DFT (PBEsol) predicts that Ta5W3N6 (C2/m) (remark: without LO-TO splitting) has a highest Γ-point phonon frequency of 698 cm⁻¹.
PET-MAD-S 1.6 (machine-learned potential) predicts that antifluorite magnesium silicide (+0.8% strain applied along the [111] axis) (remark: without LO-TO splitting) has a highest Γ-point phonon frequency of 284 cm⁻¹. In the lab, unstrained Mg2Si (Fm-3m) shows a highest zone-centre phonon of 266.9 cm⁻¹ (300 K, infrared-active TO mode).
PET-MAD-S 1.6 (machine-learned potential) predicts that Hg5ZnS2Te4 (P3m1) (remark: without LO-TO splitting) has a highest Γ-point phonon frequency of 288 cm⁻¹.
hybrid DFT (HSE06) predicts that Ga2In2As3Sb (P3m1) (remark: without LO-TO splitting) has a highest Γ-point phonon frequency of 255 cm⁻¹.
DFT (PBEsol) predicts that Cs3TeO4F (I4/mcm) (remark: without LO-TO splitting) has a highest Γ-point phonon frequency of 775 cm⁻¹.
DFT (PBEsol) predicts that PaRu2In (Fm-3m) (remark: without LO-TO splitting) has a highest Γ-point phonon frequency of 163 cm⁻¹.
DFT (PBEsol) predicts that beta-uranium disilicide (P6/mmm) ((10-10) plane strained biaxially by +2%) (remark: without LO-TO splitting) has a highest Γ-point phonon frequency of 479 cm⁻¹.
DFT (PBEsol) gives Nb3Ag (P4/nmm) (remark: without LO-TO splitting) a highest Γ-point phonon frequency of 229 cm⁻¹.
MACE-MPA-0 (machine-learned potential) predicts that Ta3Ir4Al (P4/mmm) (remark: without LO-TO splitting) has a highest Γ-point phonon frequency of 324 cm⁻¹.
HSE06+D3(BJ) gives C18H10S2 (P2_1/c) (remark: without LO-TO splitting) a highest Γ-point phonon frequency of 3232 cm⁻¹.
DFT (PBEsol) gives wolframite-type magnesium tungstate (-0.75% strain applied along the [100] axis) (remark: without LO-TO splitting) a highest Γ-point phonon frequency of 905 cm⁻¹. In experiments on unstrained MgWO4 (wolframite, P2/c), the highest zone-centre phonon is 916.8 cm⁻¹ (single crystal, Raman scattering).
PET-OMat-S (machine-learned potential) gives Ti2SnP (P6_3/mmc) (remark: without LO-TO splitting) a highest Γ-point phonon frequency of 418 cm⁻¹.
PET-OMat-S (machine-learned potential) predicts that MgCo2BiO6 (R3) (remark: without LO-TO splitting) has a highest Γ-point phonon frequency of 538 cm⁻¹.
BLYP gives Pd2InTe (P-6m2) (remark: without LO-TO splitting) a highest Γ-point phonon frequency of 146 cm⁻¹.
PET-OMat-S+D3(BJ) (machine-learned potential) predicts that Cd5Be2STe6 (Cm) (remark: without LO-TO splitting) has a highest Γ-point phonon frequency of 539 cm⁻¹.
MACE-MPA-0 (machine-learned potential) predicts that Ca4Hf3TiO11 (Pm) (remark: without LO-TO splitting) has a highest Γ-point phonon frequency of 746 cm⁻¹.
MACE-MPA-0 (machine-learned potential) gives Pb3LaSe4 (Cmmm) (remark: doubtful: it relaxed to a cell whose proportions differ from the given one's by over 8%; without LO-TO splitting) a highest Γ-point phonon frequency of 116 cm⁻¹.
PET-MAD-S 1.6+D3(BJ) (machine-learned potential) predicts that Rb2LiPF6 (Fm-3m) (remark: without LO-TO splitting) has a highest Γ-point phonon frequency of 430 cm⁻¹.
DFT (r2SCAN) predicts that MgZnSeTe (R3m) (remark: without LO-TO splitting) has a highest Γ-point phonon frequency of 308 cm⁻¹.
EAM (force field) gives MoNi4Cu (I422) (remark: without LO-TO splitting) a highest Γ-point phonon frequency of 340 cm⁻¹.
HSE06+D3 predicts that CFN (I4mm) (remark: without LO-TO splitting) has a highest Γ-point phonon frequency of 2452 cm⁻¹.
MACE-MPA-0 (machine-learned potential) predicts that Fe5Ir (P4/mmm) (remark: without LO-TO splitting) has a highest Γ-point phonon frequency of 262 cm⁻¹.
DFT (PBEsol) predicts that Y4AsSb2Se (P2/m) (remark: without LO-TO splitting) has a highest Γ-point phonon frequency of 193 cm⁻¹.
PET-OMat-S (machine-learned potential) gives Sc3CoPb3Ge2 (P-62m) (remark: without LO-TO splitting) a highest Γ-point phonon frequency of 204 cm⁻¹.
vdW-DF3-opt2 gives magnesium indium sulfide (MgIn2S4) (R-3m) (remark: without LO-TO splitting) a highest Γ-point phonon frequency of 391 cm⁻¹.
DFT (PBEsol) predicts that Ca4Pd3PtZn2 (C2) (remark: without LO-TO splitting) has a highest Γ-point phonon frequency of 226 cm⁻¹.
DFT (PBEsol) predicts that CsRb2BiO4 (I-42m) (remark: without LO-TO splitting) has a highest Γ-point phonon frequency of 611 cm⁻¹.
PET-OMat-S (machine-learned potential) predicts that Cs3Rb2CuSbP (R3m) (remark: without LO-TO splitting) has a highest Γ-point phonon frequency of 314 cm⁻¹.
rVV10 gives C22H12N2O2S (P-1) (remark: without LO-TO splitting) a highest Γ-point phonon frequency of 3179 cm⁻¹.
SevenNet-0 (machine-learned potential) predicts that Y3Ru4Sb (R-3m) (remark: without LO-TO splitting) has a highest Γ-point phonon frequency of 171 cm⁻¹.
DFT (PBEsol) gives ordered Hf0.75Zr0.25O2 (Amm2) ((001) plane strained biaxially by +1%) (remark: without LO-TO splitting) a highest Γ-point phonon frequency of 659 cm⁻¹.
vdW-DF3-opt2 gives Sn3SeTe2 (P-3m1) (+1% uniaxial strain along [0001]) (remark: without LO-TO splitting) a highest Γ-point phonon frequency of 141 cm⁻¹.